First-principles data

With PBE+D3(BJ), we obtain for alpha-MgCl2 (R-3m) (+2% biaxial strain in the (0001) plane) a unit cell dimension a of 3.689 Å, a unit-cell edge length c of 17.34 Å, a mass per unit volume of 2.320 g/cc, a ⟨d_NN⟩ of 2.521 Å, a min. Cl–1NN distance of 2.521 Å and a d_max from Cl to its first coordination shell of 2.521 Å. Experimentally, unstrained MgCl2 (R-3m) has a = 3.632, c = 17.795 Å. Experimentally, unstrained MgCl2 (hexagonal, R-3m) has a density of 2320 kg/m³, or 2.32 g/cm³ (298 K).
With PBEsol, we obtain for monoclinic AlGaIn₂N₈Sc₄ (Cm, No. 8) (+1.5% uniaxial strain along [010]) a calculated bandgap energy of 0.95 eV.
Calculations on RuCoNi (C2/m) with MACE-MPA-0 (machine-learned potential) (remark: without LO-TO splitting) yield a maximum zone-center phonon frequency (no LO-TO splitting) of 263 cm-1.
With SevenNet-0 (machine-learned potential), we obtain for PbGe9 (R3m) a formation energy of 0.07 eV atom⁻¹.
Calculations on hexagonal manganese sulfide MnS (P6₃/mmc, No. 194) (on the lattice of MnSe) with PBEsol yield a ⟨d_NN⟩ of 2.585 Å and a mean bond length between the S site and its 6 nearest neighbours of 2.585 Å.
Calculations on rhombohedral lithium manganese vanadium oxide Li₂MnV₃O₈ (R3m, No. 160) (-0.5% uniaxial strain along [0001]) with PBE (remark: doubtful: the gap is so narrow that the bands may be inverted) yield a m_e* of 1.70 m0.
Calculations on tetragonal gallium antimonide GaSb (P4/mmm, No. 123) with PET-OMat-S (machine-learned potential) yield a formation energy of 0.12 eV atom⁻¹. In experiments on GaSb (zincblende, F-43m), the formation enthalpy is -44 kJ/mol (298 K).
With PBE, we obtain for α-N₄Si₃ (P31c, No. 159) (+3% biaxial strain in the (0001) plane) a unit cell dimension a of 8.043 Å, a unit-cell edge length c of 5.576 Å, a mass per unit volume of 2.982 g/cc, a ⟨d_NN⟩ of 1.760 Å, a min. N–1NN distance of 1.750 Å and a d_max from N to its first coordination shell of 1.787 Å. Measurements on unstrained N4Si3 (α, P31c) find a = 7.748, c = 5.618 Å (298 K) and a density of 3.2 g/cm³ (ceramic, hot pressed).
With LDA, we obtain for monoclinic silver indium tin antimonide Ag₃In₃SnSb (Pm, No. 6) (-1.2% biaxial strain in the (010) plane) an atomic volume of 22.4 Å^3/atom.
Calculations on CsSnI2Br perovskite (P4/mmm) (-1% uniaxial strain along [100]) with PET-OMat-S (machine-learned potential) yield a strain-induced change in total energy of 0.584 meV atom⁻¹ and a uniaxial stress (tension positive) of -0.399 GPa.
Calculations on tetragonal CoFeMn₂Ti₂V₂ (P4mm, No. 99) (+2% uniaxial strain along [001]) with PBEsol yield an atomic volume of 12.1 Å^3/atom.
Calculations on hcp Cu (P6₃/mmc, No. 194) with r²SCAN (remark: without LO-TO splitting) yield a maximum zone-center phonon frequency (no LO-TO splitting) of 258 cm-1.
Calculations on Ga4Al2N3As3 (P3m1) (-1% biaxial strain in the (0001) plane) with r²SCAN yield an atomic volume of 16.1 Å^3/atom.
Calculations on a sheet of In2SeS with PET-OMAD-S (machine-learned potential) (remark: without LO-TO splitting) yield a maximum zone-center phonon frequency (no LO-TO splitting) of 272 cm-1.
With PET-OMat-S (machine-learned potential), we obtain for AuSbS2 (R-3m) a formation energy of 0.01 eV atom⁻¹.
Calculations on cubic strontium europium titanium oxide SrEuTi₂O₆ (Fm3̄m, No. 225) (at 12 GPa) with PBEsol yield a magnetization M of 0.68 μB per atom.
With LDA, we obtain for hexagonal BN (+2% biaxial strain in the (0001) plane) an atomic volume of 9.1 Å^3/atom. As measured, unstrained BN (P63/mmc) has a volume of 9.04 Å³/atom (diffraction).
Calculations on hexagonal Mg₂Ag₃In₃ intermetallic (P6̄m2, No. 187) (-1.2% biaxial strain in the (0001) plane) with PBE yield a calculated bandgap energy of 0.00 eV.
Calculations on Cd3MgZn2O6 (P31m) with MACE-MPA-0 (machine-learned potential) yield an atomic volume of 14.6 Å^3/atom.
With SevenNet-l3i5+D3(BJ) (machine-learned potential), we obtain for InSc3O6 (R3) a formation energy of -3.10 eV atom⁻¹.
With HSE06, we obtain for monoclinic tantalum niobium vanadium oxide TaNbV₂O₁₀ (Pm, No. 6) (+1.2% biaxial strain in the (100) plane) a calculated minimum direct energy gap of 3.228 eV.
With LAK, we obtain for orthorhombic AlAs₄In₅P₂ (Pmm2, No. 25) a calculated minimum direct energy gap of 1.141 eV.
Calculations on orthorhombic TiMo intermetallic (Cmmm, No. 65) (+0.5% uniaxial strain along [010]) with EAM (force field) (remark: doubtful: it relaxed to a cell whose proportions differ from the given one's by over 8%; without LO-TO splitting) yield a maximum zone-center phonon frequency (no LO-TO splitting) of 293 cm-1.
Calculations on LaF3 (Pnma) (+1% uniaxial strain along [100], other dimensions held) with HSE06+D3(BJ)-ATM yield a calculated minimum direct energy gap of 9.566 eV. Experiment gives unstrained LaF3 (P-3c1) a band gap of 10.0 eV (approximate).
Calculations on trigonal SSe₂TeZn₄ (P3m1, No. 156) (+1% biaxial strain in the (0001) plane) with r²SCAN yield a strain perpendicular to the (0001) plane of -0.600 %.
With PBE+D3(BJ), we obtain for ilmenite CdO₃Sn (R3̄, No. 148) an atomic volume of 13.5 Å^3/atom.
With PBE, we obtain for trigonal C₄GeSi₃ (P3m1, No. 156) (-1.5% biaxial strain in the (0001) plane, other dimensions held) a calculated minimum direct energy gap of 3.366 eV.
With MACE-MPA-0 (machine-learned potential), we obtain for tetragonal SeSn₂Te (P4/mmm, No. 123) (+2.25% biaxial strain in the (100) plane) an atomic volume of 31.1 Å^3/atom.
With SevenNet-0 (machine-learned potential), we obtain for rhombohedral BiFeO₃ (-0.75% biaxial strain in the (0001) plane) an atomic volume of 12.8 Å^3/atom. Experiment gives unstrained BiFeO3 (R3c) a volume of 12.40 Å³/atom (10 K, diffraction).
With PBEsol, we obtain for rhombohedral gallium aluminum arsenide GaAl₄As₅ (R3m, No. 160) a mass per unit volume of 4.009 g/cc, a ⟨d_NN⟩ of 2.458 Å, a unit cell dimension a of 4.015 Å, a unit-cell edge length c of 49.15 Å and a mean bond length between the As site and its 4 nearest neighbours of 2.458 Å.
Calculations on Al3AsSb2 (P3m1) with PBEsol+D3(BJ) yield a formation energy of -0.11 eV atom⁻¹.
With HSE06@PBE, we obtain for a freestanding sheet of aluminum nitride AlN a conduction band minimum below the vacuum level of 2.14 eV.